When LaSc$_2$Ga$_3$ (P4/mmm) (+1.6% biaxial strain parallel to (001), zero out-of-plane strain) is calculated with PET-OMAD-S (machine-learned potential) (remark: without LO-TO splitting), the highest-frequency Γ mode without LO–TO splitting is 205 cm-1.

When Sc$_3$Zn$_4$Si$_2$ (P-62m) is calculated with PET-MAD-S 1.6 (machine-learned potential) (remark: without LO-TO splitting), the highest-frequency Γ mode without LO–TO splitting is 332 cm-1.

We ran DFT (PBEsol) on TiPd$_2$ (I4/mmm) (under uniaxial strain of -3% in the [001] direction) (remark: without LO-TO splitting) and found that its highest-frequency Γ mode without LO–TO splitting is 224 cm-1.

We ran PET-OMat-S (machine-learned potential) on TiIrSi$_2$ (Pmn2$_1$) (remark: without LO-TO splitting) and found that its highest-frequency Γ mode without LO–TO splitting is 386 cm-1.

We ran DFT (PBEsol) on TaMo$_4$ (I4/m) (+3.6% biaxial strain parallel to (001), zero out-of-plane strain) (remark: without LO-TO splitting) and found that its highest-frequency Γ mode without LO–TO splitting is 227 cm-1.

When VCr3B2 (Fmm2) is calculated with PET-OMat-S (machine-learned potential) (remark: without LO-TO splitting), the highest-frequency Γ mode without LO–TO splitting is 638 cm-1.

We ran PET-OMat-S (machine-learned potential) on Mo$_3$VSi$_4$ (Pmmm) (remark: without LO-TO splitting) and found that its highest-frequency Γ mode without LO–TO splitting is 396 cm-1.

We ran DFT (PBEsol) on BaSrAuAs (F-43m) (remark: without LO-TO splitting) and found that its highest-frequency Γ mode without LO–TO splitting is 114 cm-1.

When In3AlS6 (Cm) is calculated with HSE06+D3 (remark: without LO-TO splitting), the highest-frequency Γ mode without LO–TO splitting is 553 cm-1.

When HfTiCu (I4mm) (under uniaxial strain of +3% in the [100] direction) is calculated with r2SCAN meta-GGA (remark: without LO-TO splitting), the highest-frequency Γ mode without LO–TO splitting is 247 cm-1.

When SiGe (P-6m2) (+1.2% shear strain between [0001] and [11-20]) is calculated with PET-OMat-S (machine-learned potential) (remark: without LO-TO splitting), the highest-frequency Γ mode without LO–TO splitting is 448 cm-1. In experiments on Si0.5Ge0.5 (diamond-type random alloy, Fd-3m), the highest zone-centre phonon is 490 cm⁻¹ (film, 300 K, Raman scattering).

When Ni5Al3 (Cmmm) (+2% biaxial strain in the (100) plane, other dimensions held) is calculated with r2SCAN meta-GGA (remark: without LO-TO splitting), the highest-frequency Γ mode without LO–TO splitting is 384 cm-1.